tetragonal ScYN<sub>2</sub> (P4/nmm); DFT-LDA; C44: 142.5 GPa; Poisson's ratio from the Hill-averaged bulk and shear moduli: 0.201; polycrystalline longitudinal sound velocity: 8.526 km s⁻¹; polycrystalline shear wave velocity: 5.218 km s⁻¹; Debye temperature (elastic): 739.9 K
Cd3Sn3S4Se2 (P3m1); PET-OMat-S (machine-learned potential); C44: 21.43 GPa; Poisson's ratio from the Hill-averaged bulk and shear moduli: 0.340; polycrystalline longitudinal sound velocity: 3.825 km s⁻¹; polycrystalline shear wave velocity: 1.885 km s⁻¹; Debye temperature (elastic): 219.0 K
tetragonal YGe<sub>2</sub>NbO<sub>8</sub> (I-4m2); PET-OMat-S (machine-learned potential); C44: 69.38 GPa; Poisson's ratio from the Hill-averaged bulk and shear moduli: 0.313; polycrystalline longitudinal sound velocity: 7.269 km s⁻¹; polycrystalline shear wave velocity: 3.793 km s⁻¹; Debye temperature (elastic): 547.2 K
trigonal Ba<sub>2</sub>SrAs<sub>2</sub> (P-3m1); GGA-PBEsol; C44: 19.00 GPa; highest phonon frequency at q = 0 for the cell used in the calculation: 144.2 1/cm; ΔE<sub>mix</sub> vs. P-3m1 Sr<sub>3</sub>As<sub>2</sub> and P-3m1 Ba<sub>3</sub>As<sub>2</sub>: 26.96 meV per atom; Poisson's ratio from the Hill-averaged bulk and shear moduli: 0.326; polycrystalline longitudinal sound velocity: 3.280 km s⁻¹; polycrystalline shear wave velocity: 1.666 km s⁻¹
Cd2Hg2SeTe3 (P3m1); Stillinger-Weber (force field); C44: 16.21 GPa; Poisson's ratio from the Hill-averaged bulk and shear moduli: 0.321; polycrystalline longitudinal sound velocity: 3.135 km s⁻¹; polycrystalline shear wave velocity: 1.609 km s⁻¹; Debye temperature (elastic): 168.3 K
hexagonal TaRhFe (P6<sub>3</sub>/mmc); PET-OMat-S (machine-learned potential); C44: 70.19 GPa; Poisson's ratio from the Hill-averaged bulk and shear moduli: 0.311; polycrystalline longitudinal sound velocity: 5.179 km s⁻¹; polycrystalline shear wave velocity: 2.712 km s⁻¹; Debye temperature (elastic): 374.5 K
rhombohedral Ag<sub>3</sub>SeF (R3); SevenNet-0 (machine-learned potential); C44: 9.95 GPa; Poisson's ratio from the Hill-averaged bulk and shear moduli: 0.401; polycrystalline longitudinal sound velocity: 2.652 km s⁻¹; polycrystalline shear wave velocity: 1.078 km s⁻¹; Debye temperature (elastic): 130.9 K
trigonal RbAu<sub>3</sub>S<sub>2</sub> (P-3m1); PET-MAD-S 1.6+D3(BJ) (machine-learned potential); C44: 10.89 GPa; Poisson's ratio from the Hill-averaged bulk and shear moduli: 0.342; polycrystalline longitudinal sound velocity: 1.858 km s⁻¹; polycrystalline shear wave velocity: 0.910 km s⁻¹; Debye temperature (elastic): 102.2 K
rhombohedral Hf<sub>2</sub>SnN (R-3m); PET-MAD-S 1.6 (machine-learned potential); C44: 57.18 GPa; Poisson's ratio from the Hill-averaged bulk and shear moduli: 0.290; polycrystalline longitudinal sound velocity: 4.281 km s⁻¹; polycrystalline shear wave velocity: 2.328 km s⁻¹; Debye temperature (elastic): 301.5 K
trigonal Al<sub>2</sub>Ga<sub>4</sub>As<sub>3</sub>Sb<sub>3</sub> (P3m1); GGA-PBEsol; C44: 30.61 GPa; Poisson's ratio from the Hill-averaged bulk and shear moduli: 0.261; estimated Vickers hardness (empirical correlation): 5.129 GPa; polycrystalline longitudinal sound velocity: 4.591 km s⁻¹; polycrystalline shear wave velocity: 2.611 km s⁻¹; Debye temperature (elastic): 293.1 K
SrTe2O6 (R3); MACE-MPA-0+D3(BJ) (machine-learned potential); C44: 28.19 GPa; highest phonon frequency at q = 0 for the cell used in the calculation: 674.5 1/cm; Poisson's ratio from the Hill-averaged bulk and shear moduli: 0.379
tetragonal MgCd<sub>4</sub>S<sub>5</sub> (I-4m2); PET-OMAD-S (machine-learned potential); C44: 24.98 GPa; Poisson's ratio from the Hill-averaged bulk and shear moduli: 0.370; polycrystalline longitudinal sound velocity: 4.327 km s⁻¹; polycrystalline shear wave velocity: 1.964 km s⁻¹; Debye temperature (elastic): 227.6 K
K4TlF5 (I4); PET-MAD-S 1.6 (machine-learned potential); C44: 13.04 GPa; Poisson's ratio from the Hill-averaged bulk and shear moduli: 0.281; polycrystalline longitudinal sound velocity: 3.842 km s⁻¹; polycrystalline shear wave velocity: 2.121 km s⁻¹; Debye temperature (elastic): 261.6 K
hexagonal Ba<sub>2</sub>AgCuSb<sub>2</sub> (P-6m2); MACE-MPA-0 (machine-learned potential); C44: 26.93 GPa; Poisson's ratio from the Hill-averaged bulk and shear moduli: 0.242; polycrystalline longitudinal sound velocity: 3.470 km s⁻¹; polycrystalline shear wave velocity: 2.025 km s⁻¹; Debye temperature (elastic): 213.9 K
hexagonal Hf<sub>4</sub>C<sub>2</sub>SbTe (P-6m2); PET-OMat-S (machine-learned potential); C44: 103.6 GPa; Poisson's ratio from the Hill-averaged bulk and shear moduli: 0.264; polycrystalline longitudinal sound velocity: 4.642 km s⁻¹; polycrystalline shear wave velocity: 2.630 km s⁻¹; Debye temperature (elastic): 334.6 K
tetragonal Cu<sub>2</sub>ZnGeSe<sub>4</sub> (I-4); DFT-LDA; C44: 43.80 GPa; Poisson's ratio from the Hill-averaged bulk and shear moduli: 0.313; polycrystalline longitudinal sound velocity: 4.527 km s⁻¹; polycrystalline shear wave velocity: 2.360 km s⁻¹; Debye temperature (elastic): 285.2 K [experiment: Cu2ZnGeSe4 (I-42m): Debye temperature 260 K (polycrystal, from elastic constants, from ultrasonic pulse-echo speeds of sound)]